Calculations on germanium-site indium in Al$_4$CoSc$_2$Ge$_2$ [I4/mmm] (sublattice concentration 1/8) with r2SCAN yield a substitution energy of 0.98 eV.
With HSE06, we obtain for titanium-site silicon in AgTi$_2$ [I4/mmm] (sublattice concentration 1/18) a density of states within about 0.4 eV of the Fermi level of 0.475 states/eV per atom.
With CHGNet 0.3.0 (machine-learned potential), we obtain for the (100) surface of NiFe [P4/nmm] (6.1 Å film) a surface energy of 1.76 J/m².
Calculations on a neutral phosphorus-site vacancy (next to 4 Sc, 4 Ti and 1 Zr) in Ti$_2$ZrScP$_2$ [I4mm] (simulation box of 30 atoms) with PBEsol yield a density of states within about 0.4 eV of the Fermi level of 0.757 states/eV per atom.
Calculations on bismuth-site tellurium (5-fold site) in BiAt [C2/m] (sublattice concentration 1/12) with r2SCAN+rVV10 yield a net spin moment of the cell of 0.983 μB and a largest spin moment on one atom of 0.420 μB.
Calculations on TaS$_2$H [R3m] with LDA (VWN) (remark: doubtful) yield a mean electron effective mass of 0.40 electron masses.
With r2SCAN+SOC, we obtain for Zn substituting for In (site 4 of 4) in Ca2LaIn9 [P4/mmm] (1 in 18) a density of states within about 0.4 eV of the Fermi level of 0.460 states/eV per atom.
With PBEsol, we obtain for Ni$_9$Pd$_3$CoMn$_2$ [Cm] a density of 9.690 g/cm³, a mean distance to the nearest neighbour of 2.471 Å, a lattice constant a of 4.431 Å, a lattice constant b of 7.677 Å, a lattice constant c of 10.35 Å and a β of the conventional cell of 98.23 °.
Calculations on Al5P2AsSb2 [Imm2] with MS2 yield a calculated band gap of 1.06 eV.
In experiments on TiO2 (Pbcn), the band gap is 3.18 eV (powder, nanostructure, valence-loss EELS and UV-VIS diffuse reflectance). Calculations on titanium-site barium in titanium(IV) oxide-II [Pbcn] (sublattice concentration 1/16) with PBEsol yield a calculated widest gap near the Fermi level of 2.007 eV and a calculated gap between filled and empty levels of 2.007 eV.
Calculations on selenium-site bromine (next to 3 Cd and 1 Zn) in ZnCd$_2$SeTe$_2$ [P3m1] (sublattice concentration 1/6) with PBEsol (remark: doubtful) yield a net spin moment of the cell of 0.264 μB and a largest spin moment on one atom of 0.016 μB.
In experiments on undoped In2O3 (corundum (α), R-3c), the optical gap is 3.7 eV. Calculations on oxygen-site hydrogen in rh-diindium trioxide (sublattice concentration 1/24) with HSE06 yield a calculated widest gap near the Fermi level of 2.857 eV and a calculated gap between filled and empty levels of 0.000 eV.
Calculations on the (11$\bar{2}$0) surface of Pd$_3$Mg$_2$Sb [P$\bar{3}$m1] (6.8-Å-thick slab) with PBEsol yield a work function of 4.37 eV.
With TASK, we obtain for zinc-site copper in Zn$_2$Au$_3$Ti [P4/mmm] (sublattice concentration 1/8) a density of states within about 0.4 eV of the Fermi level of 0.387 states/eV per atom, a spin polarisation near the Fermi level of 17.66 %, a net spin moment of the cell of 5.428 μB and a largest spin moment on one atom of 1.065 μB.
With LDA, we obtain for SnGe3Te4 [Cmc21] (remark: doubtful: it includes the strain energy of another functional's geometry) a formation energy of -0.09 eV per atom.
In the lab, undoped Ag5SbS4 (stephanite, Cmc21) shows a band gap of 1.6 eV. With optB88-vdW, we obtain for Pb substituting for Sb in Ag5SbS4 [Cmc21] (1 in 4) a calculated widest gap near the Fermi level of 0.574 eV and a calculated gap between filled and empty levels of 0.000 eV.
Experimentally, ScSbNi2O6 (R3) has an ordered moment of 1.72 μB (for Ni, 4 K, neutron powder diffraction). With r2SCAN, we obtain for ScSbNi$_2$O$_6$ [R3] a largest spin moment on one atom of 1.621 μB.
With PBEsol+DMFT, we obtain for cobalt-site iridium (site 4 of 4) in Pt$_8$Co$_7$Fe [C2/m] (sublattice concentration 1/21) a largest lasting moment of a d shell in the paramagnet of 2.730 μB and a largest instantaneous moment of a d shell of 2.917 μB.
With EAM (force field), we obtain for Co2Pt3 [Fmmm] a bulk modulus of 248 GPa.
Calculations on neutral tin on the germanium site in SnGe$_2$N$_4$ [I$\bar{4}$2d] (simulation box of 28 atoms) with DD-PBE0 yield a calculated widest gap near the Fermi level of 2.539 eV and a calculated gap between filled and empty levels of 2.539 eV.
Calculations on the (110) surface of Sr2Ni3 [Cmce] (4.5 Å film) with PBEsol yield a work function of 1.95 eV.
With HSE06, we obtain for Bi substituting for Te (site 1 of 2) in Cd2Hg2SeTe3 [Pmm2] (1 in 12) (remark: doubtful: it includes the strain energy of another functional's geometry) a substitution energy of 1.95 eV.
Calculations on neutral titanium on the indium site in ordered Hf$_{4.5}$Ti$_{0.5}$In [P4/mmm] (vs. pure elements, 24 atoms/cell) with HSE06 (remark: doubtful: it includes the strain energy of another functional's geometry) yield a formation energy of 1.24 eV.
Calculations on a neutral sulfur-site vacancy (5-fold site) in LiSbS$_2$ [R$\bar{3}$] (simulation box of 48 atoms) with PBEsol+D3(BJ) yield a calculated gap between filled and empty levels of 0.074 eV.
With HSE06, we obtain for ordered Ta$_{0.25}$Nb$_{0.75}$Zn$_3$ [P$\bar{6}$m2] a volume of 15.9 Å³ per atom.
With PBEsol, we obtain for a (100) slab of Y$_5$P$_4$S (approximately 9 Å thick, {310} in cubic notation, with indium replacing the outermost yttrium) (remark: doubtful) a work function of 4.43 eV.
With WC, we obtain for the (11$\bar{2}$0) surface of AuBa$_2$P [R$\bar{3}$m] (18.5-Å-thick slab) a calculated smallest direct gap of 0.530 eV.
With PBEsol+SOC, we obtain for a (001) slab of Sn$_2$In (slab thickness of about 7 Å) (remark: doubtful) a density of states within about 0.2 eV of the Fermi level of 0.705 states/eV per atom.
With v2-sregTM, we obtain for rhenium-site niobium (site 1 of 2) in ReMoS$_2$Te$_2$ [P3m1] (sublattice concentration 1/6) a density of states within about 0.4 eV of the Fermi level of 0.405 states/eV per atom.
Calculations on a substitutional gallium impurity in α-titanium (2.08% Ga doping) with HSE06 yield a density of states within about 0.4 eV of the Fermi level of 0.673 states/eV per atom.
In the lab, Cs3BAs2 (monoclinic) shows a band gap of 1.8 eV (single crystal). With MS0, we obtain for Cs$_3$BAs$_2$ [C2/c] a calculated band gap of 1.98 eV.
With PBEsol, we obtain for oxygen-site fluorine in Ca$_4$OCl$_6$ [P6$_3$mc] (sublattice concentration 1/4) (remark: doubtful: the moment doesn't fit the electron count, so bands are partly filled on this k-mesh) a net spin moment of the cell of 0.889 μB and a largest spin moment on one atom of 0.072 μB.